DFT results

[PBE+D3] ordered Cd₀.₂₅Zn₀.₇₅Se (P3m1): bulk modulus B = 63 GPa
[PBE] CuIn₄ (I4/mmm): average volume per atom = 23.6 Å³ per atom
[GFN1-xTB (tight binding)] C (R3̄m), initial space group R3̄m, form 1: average volume per atom = 8.6 Å³ per atom [expt.: C (Fd-3m): volume = 5.67 Å³/atom (293 K, diffraction)]
[PBEsol] CoNi₃Cu₂Sn₂ (Pm), under biaxial strain of +0.8% in the (010) plane: density of electronic states g(E) within roughly 0.2 eV on either side of the Fermi level = 0.719 states/eV per atom, near-EF spin polarization = -12.84 %, energy relative to the unstrained structure = 1.270 meV atom⁻¹, direction-averaged in-plane stress σip (positive for tension) = 2.048 GPa
[PET-OMat-S (machine-learned potential)] HfWCSi (R3m) (remark: without LO-TO splitting): highest-frequency Γ mode without LO–TO splitting = 643 cm^-1
[PET-MAD-S 1.6 (machine-learned potential)] ordered PbSnSTe₀.₅Se₀.₅ (Pmm2), under biaxial strain of +2% in the (001) plane: average volume per atom = 30.4 Å³ per atom
[PET-OMAD-S (machine-learned potential)] ordered Hf₀.₁₂₅Ti₀.₈₇₅N (P2/m), under biaxial strain of -0.5% in the (100) plane: average volume per atom = 9.5 Å³ per atom
[PBEsol] MnFe₇B₄ (Cmm2), under biaxial strain of +1.2% in the (001) plane: distance from Mn to its farthest first-shell neighbor = 2.668 angstrom, out-of-plane strain ε⊥ for the (001) orientation = -0.690 %
[LAK] rocksalt YSb (Fm3̄m): average volume per atom = 31.1 Å³ per atom [expt.: volume = 29.28 Å³/atom (diffraction)]
[PBE+U] ZnMnNiO₄ (P4₃22): enthalpy of formation = -1.61 eV atom⁻¹
[PBEsol] NaBiS₂ (I4₁/amd), under biaxial strain of -1% in the (001) plane: average volume per atom = 22.6 Å³ per atom
[PET-OMat-S (machine-learned potential)] Pd₃Ni₅Si₈ (Cm): bulk modulus B = 154 GPa
[PBEsol] Ba3SrZr2Hf2O12 (I4mm): density ρ = 7.117 g/cc, mean distance to the closest neighbouring atom = 2.243 angstrom, cell length a = 5.878 angstrom, c lattice constant = 16.62 angstrom, average distance from the Hf site to its 6 nearest neighbors = 2.075 angstrom
[LDA] Zn₃SeTe₂ (I4̄m2): average volume per atom = 25.9 Å³ per atom
[r2SCAN] ordered InP₀.₅Sb₀.₅ (P3m1) (remark: doubtful: it includes the strain energy of another functional's geometry): enthalpy of formation = -0.25 eV atom⁻¹
[LDA] SnSi5 (P3m1), +2.4% biaxial strain in the (0001) plane, other dimensions held: lowest optical-branch frequency at the BZ center (negative for an imaginary mode) = 71.40 cm^-1
[optB88-vdW] Pt₂In₃Sn (R3m): average volume per atom = 23.3 Å³ per atom
[r2SCAN] HfTi₂W₃N₆ (P3m1): enthalpy of formation = -0.96 eV atom⁻¹
[r²SCAN+rVV10] SnNbS₂Se₂ (P3m1): density of electronic states g(E) within roughly 0.2 eV on either side of the Fermi level = 0.392 states/eV per atom
[PBE] HfWO₅ (Pc), strained +4.5% in shear between [010] and [100]: energy relative to the unstrained structure = 4.166 meV atom⁻¹, shear stress component = 2.082 GPa
[PBEsol] PtNi₃Ga₄ (Cmmm): density ρ = 10.72 g/cc, mean distance to the closest neighbouring atom = 2.516 angstrom, cell length a = 5.861 angstrom, length of lattice vector b = 11.75 angstrom, c lattice constant = 2.925 angstrom, average distance from the Ga site to its 14 nearest neighbors = 2.710 angstrom
[PBE] Pb2MgMoO6 (I4/m): enthalpy of formation = -1.78 eV atom⁻¹
[MACE-MPA-0 (machine-learned potential)] Rb₂AuMnCl₆ (P3̄m1): enthalpy of formation = -1.31 eV atom⁻¹
[PBE0] ordered Mg₀.₅Zn₀.₅O (P3m1): theoretical minimum direct band gap = 3.912 eV [expt.: Mg0.5Zn0.5O (alloy, P63mc): band gap = 4.5 eV (film)]
[mBJ] ScLuO₃ (P3̄m1): direction-averaged hole mass mh (harmonic mean) = 1.270 m0
[PBEsol] ordered Sn₀.₂Ge₀.₁Si₀.₇ (R3m), under biaxial strain of -1.5% in the (0001) plane: average volume per atom = 22.4 Å³ per atom
[PBEsol] Pb₂CoZnS₄ (P4/mmm): average volume per atom = 24.1 Å³ per atom
[r2SCAN] Cs₂LiYCl₆ (P4/mmm), P4/mmm-ordered, unlike-pair fraction 33%: average volume per atom = 30.6 Å³ per atom [expt.: Cs2LiYCl6 (Fm-3m): volume = 28.82 Å³/atom (diffraction)]
[PBE] Sr4Cd4Pb3Te3 (Cm), -4.5% biaxial strain in the (001) plane: distance from Pb to its farthest first-shell neighbor = 3.151 angstrom, out-of-plane strain ε⊥ for the (001) orientation = 4.769 %
[r²SCAN+D3(BJ)] GaTe (R3m) (remark: doubtful: it includes the strain energy of another functional's geometry): enthalpy of formation = -0.41 eV atom⁻¹ [expt.: GaTe (C2/m): formation enthalpy = -78.8 kJ/mol, or -0.40835 eV/atom (298 K, calorimetry)]
[PBE] TiCu (Pmma) (remark: without LO-TO splitting): highest-frequency Γ mode without LO–TO splitting = 264 cm^-1
[MACE-MPA-0 (machine-learned potential)] ordered Zr₀.₅Ti₀.₅N (P6̄m2): average volume per atom = 10.8 Å³ per atom